Calculated properties

AgNbO3 (R3c); hybrid DFT (HSE06); theoretical smallest direct gap 3.56 eV; theoretical Eg^SOC 3.40 eV; vs expt.: AgNbO3 (Pbcm): band gap 2.8 eV (polycrystal, UV-vis absorption); AgNbO3 (perovskite): band gap 2.8 eV